Simulation summary

CoPt₂Si₆ [P3̄m1] / DFT (PBE) / E_f: -0.4 eV/atom
MgS (magnesium sulfide) [F4̄3m] / SCAN / atomic volume: 22 Å^3/atom [experiment: MgS (Fm-3m): volume = 17.61 Å³/atom (diffraction)]
Sn₅C₃Ge₂ [P3m1] / RPBE (remark: doubtful: it includes the strain energy of another functional's geometry) / E_f: 0.6 eV/atom
Y₂CuO₄ [I4/mmm], under 8 GPa pressure / DFT (PBEsol) / atomic volume: 12 Å^3/atom
MnCo₄Ni₃ [P4̄m2], (100)-plane biaxial strain: -3% / PET-OMat-S (machine-learned potential) / atomic volume: 11 Å^3/atom
Sc₂Ge₂Te₅ [P3̄m1] / GLLB-SC / electron effective mass m*: 0.53 m0
rock-salt VN [Fm-3m] / DFT-LDA / E_f: -1.4 eV/atom [experiment: formation enthalpy = -1.126 eV/atom (298 K)]
Ga4Al2Sb2PN3 [Pm], +2.4% uniaxial strain along [001] / DFT (PBEsol) / d_max from Sb to its first coordination shell: 2.775 Å / ⟨ε⊥⟩: -0.656 %
Sn2Pb4C3Ge3 [P3m1] / rev-vdW-DF2 / E_f: 0.8 eV/atom
CsAgF₃ perovskite / DFT (PBE) / atomic volume: 19 Å^3/atom [experiment: volume = 17.94 Å³/atom (diffraction)]
Nb₃Al₃C₅ [P6₃/mmc] / DFT (PBEsol) / atomic volume: 11 Å^3/atom
cubic hafnium oxide / DFT (PBE) / crystallographic density Dx: 10.66 g/cm3 / average nearest-neighbor distance: 2.200 Å / lattice parameter along the a axis: 5.081 Å / average distance from the Hf site to its 8 nearest neighbors: 2.200 Å [experiment: density = 10.3 g/cm³ (fluorite, high-temperature phase), a = 5.11 Å (cubic)]
Cu₂CdSiSe₄ [I4̄] / PBE+D3(BJ) / directionally averaged hole effective mass (harmonic mean): 0.158 m0
Li₃In [I4/mmm], fixed Li₃Al cell / DFT (PBE) / density of states within about 0.2 eV of the Fermi energy: 0.359 states/eV per atom / average vF: 7.416 10⁵ m/s
orthorhombic LaTiO3 [Pnma] / DFT (PBEsol) (remark: doubtful: a missing or small moment may come from starting with too little spin, or none) / density of states within about 0.4 eV of the Fermi energy: 0.458 states/eV per atom
fcc nickel / DFT (PBE) / net magnetization: 0.6 μB per atom [experiment: saturation moment per atom = 0.616 μB (extrapolated to 0 K)]
InGaAlP₃ [Cm], under 4 GPa pressure / RPBE+D3 / atomic volume: 21 Å^3/atom
Li₂NaPb [Fm3̄m] / MACE-MPA-0 (machine-learned potential) (remark: without LO-TO splitting) / maximum zone-center phonon frequency (no LO-TO splitting): 274 cm-1
VNbO4 [Cmmm] / PBE+rVV10L / net magnetization: 0.3 μB per atom
TiF₂Cl₂ [Cmmm], (010) in-plane biaxial strain of +1%, no out-of-plane cell relaxation / DFT (r2SCAN) / computed smallest direct gap: 1.617 eV
GaTaO₄ (gallium tantalate) [C2] / DFT-LDA / energy difference ΔE with respect to the P3121 ordered configuration: -18.23 meV per atom
cuprite-type silver oxide, (001)-plane biaxial strain: -1.5% / hybrid DFT (HSE06) / computed smallest direct gap: 1.195 eV [experiment: unstrained Ag2O (Pn-3m): band gap = 1.35 eV (approximate)]
W₃S₅Se, free-standing 2D crystal, ε = +2.25% along the shortest lattice translation, zero transverse strain / DFT (PBE) (remark: doubtful) / electron affinity (EA): 3.9 eV
Zr₂Cr₂WRe [C2/m] / DFT (PBE) / atomic volume: 17 Å^3/atom
AgCrS₂ (silver chromium disulfide) [R3m] / DFT (PBE) / largest local spin magnetic moment μ_spin: 2.718 μB [experiment: ordered moment = 2.66 μB (for Cr, 1.5 K, neutron powder diffraction)]
3C-silicon carbide [F4̄3m] / SevenNet-0 (machine-learned potential) / atomic volume: 10 Å^3/atom [experiment: volume = 10.35 Å³/atom (diffraction)]
AlB3N2As2 [Pmm2] / rVV10 / atomic volume: 14 Å^3/atom
GeSi3 [P3m1], -1.6% uniaxial strain along [0001] / Tersoff (force field) (remark: without LO-TO splitting) / maximum zone-center phonon frequency (no LO-TO splitting): 523 cm-1 [experiment: Si0.75Ge0.25 (diamond-type random alloy, Fd-3m): highest zone-centre phonon = 502 cm⁻¹ (film, 300 K, Raman scattering)]
TaNbP2 [Imm2] / DFT (PBEsol) (remark: doubtful: the k-mesh, or the interpolation on it, may be too coarse) / lowest zone-center optical phonon frequency (negative if imaginary): 162.2 cm-1
BaMnSb₂ [I4/mmm] / MACE-MPA-0 (machine-learned potential) (remark: not the ground state) / atomic volume: 31 Å^3/atom [experiment: volume = 31.22 Å³/atom (diffraction)]
ScNbO4 [P-4m2], on the lattice of YNbO4 / DFT (PBE) (remark: doubtful) / directionally averaged hole effective mass (harmonic mean): 1.780 m0
ordered W₀.₅Mo₀.₅Se₂ [P6̄m2], +1.2% [11̄00]/[112̄0] shear strain / PBE0@PBE / computed energy band gap: 1.9 eV [experiment: W0.5Mo0.5Se2 (monolayer, P63/mmc): optical gap = 1.57 eV (monolayer, 300 K, photoluminescence)]